DFT results

Measurements on CaMoO4 (I41/a) find a highest zone-centre phonon of 877 cm⁻¹ (Raman spectroscopy). PET-OMAD-S (machine-learned potential) gives scheelite-type CaMoO₄ (I4₁/a, no. 88) (remark: without LO-TO splitting) a maximum zone-center phonon frequency (no LO-TO splitting) of 862 cm⁻¹.
DFT (PBE) predicts that LaB6 (Pm-3m) (-0.8% biaxial strain in the (001) plane) has a near-Fermi-level density of states (DOS, window half-width ≈ 0.2 eV) of 0.131 states/eV per atom, a strain energy of 2.140 meV/atom and an avg. in-plane stress (+ = tension) of -4.095 GPa.